{"compound": "h-BN", "space_group": "P63/mmc", "system": "-0.75% biaxial strain in the (0001) plane", "method": "DFT (LDA)", "volume [A^3/atom]": 8.5, "experimental value": "unstrained BN (P63/mmc): volume = 9.04 Å³/atom (diffraction)"}
{"compound": "Fe2PtNi", "space_group": "Cmmm", "method": "EAM (force field)", "lowest optical phonon frequency at Γ (imaginary shown as negative) [1/cm]": 89.59}
{"compound": "scheelite-type silver perrhenate", "method": "DFT-PBE", "remark": "doubtful", "directionally averaged hole effective mass (harmonic mean) [m_e]": 3.426}
{"compound": "Br6CdCs2Pb", "space_group": "No. 225", "system": "(001)-plane biaxial strain: -1%", "method": "PBE+D3(BJ)", "theoretical band gap E_g [eV]": 1.68}
{"compound": "NbO6RuSr2", "space_group": "No. 12", "system": "(001)-plane biaxial strain: -0.8%", "method": "MACE-MPA-0 (machine-learned potential)", "volume [A^3/atom]": 13.0}
{"compound": "Mg2Cu", "space_group": "Fddd", "system": "+2% uniaxial strain along [010]", "method": "DFT (r2SCAN)", "cell parameter a [Å]": 5.171, "unit-cell parameter b [Å]": 9.128, "lattice parameter c [Å]": 18.18, "D_calc [g/cm3]": 3.473, "mean nearest-neighbor separation [Å]": 2.675, "minimum first-shell distance around Mg [Å]": 2.700, "experimental value": "Mg2Cu (Fddd): a = 5.29, c = 18.33 Å (on the paper's own axes)"}
{"compound": "ordered InAs0.5Sb0.5", "space_group": "No. 115", "method": "DFT-PBEsol", "cell parameter a [Å]": 4.458, "lattice parameter c [Å]": 6.300, "D_calc [g/cm3]": 5.654, "mean nearest-neighbor separation [Å]": 2.700}
{"compound": "AlAs3In6P4", "space_group": "No. 160", "system": "under uniaxial strain of +0.5% in the [0001] direction", "method": "DFT-PBEsol", "strain energy per atom [meV per atom]": 0.205, "uniaxial stress σ (positive in tension) [GPa]": 0.519}
{"compound": "KMgAs", "space_group": "P4/nmm", "system": "-3% biaxial strain in the (100) plane", "method": "DFT-PBE", "lowest optical phonon frequency at Γ (imaginary shown as negative) [1/cm]": 102.0}
{"compound": "MoO9W2", "space_group": "No. 65", "method": "DFT-PBEsol", "theoretical band gap E_g [eV]": 0.24}
{"compound": "Bi2FeO6Ru", "space_group": "No. 146", "system": "(0001)-plane biaxial strain: -0.8%", "method": "DFT-PBE", "cell parameter a [Å]": 5.619, "lattice parameter c [Å]": 14.02, "D_calc [g/cm3]": 8.716, "mean nearest-neighbor separation [Å]": 2.083, "minimum first-shell distance around Fe [Å]": 1.981, "maximum first-shell bond length around iron [Å]": 2.178}
{"compound": "O6Si2Sn", "space_group": "No. 21", "system": "external pressure of 3 GPa", "method": "DFT-PBEsol", "effective mass of electrons [m_e]": 0.63}
{"compound": "BaSrZr2O6", "space_group": "Amm2", "system": "+1.5% biaxial strain in the (001) plane", "method": "HSE06@PBE", "theoretical smallest valence-to-conduction band gap at the same k-point [eV]": 5.299}
{"compound": "Mo2NbNi", "space_group": "No. 225", "system": "keeping the TiNbMo2 lattice", "method": "DFT-PBE", "Poisson's ratio from the Hill-averaged bulk and shear moduli": 0.405}
{"compound": "ordered Mg0.5Cd0.25Zn0.25O", "space_group": "No. 6", "system": "(001)-plane biaxial strain: +1%", "method": "SevenNet-l3i5 (machine-learned potential)", "strain energy per atom [meV per atom]": 1.217, "direction-averaged in-plane stress σ_ip (positive for tension) [GPa]": 1.460}
{"compound": "AlLaO6Sb2", "space_group": "No. 146", "system": "external pressure of 7.5 GPa", "method": "DFT-PBEsol", "cell parameter a [Å]": 5.770, "lattice parameter c [Å]": 13.27, "D_calc [g/cm3]": 6.579, "mean nearest-neighbor separation [Å]": 2.012, "mean Al-site bond distance (CN = 6) [Å]": 1.948}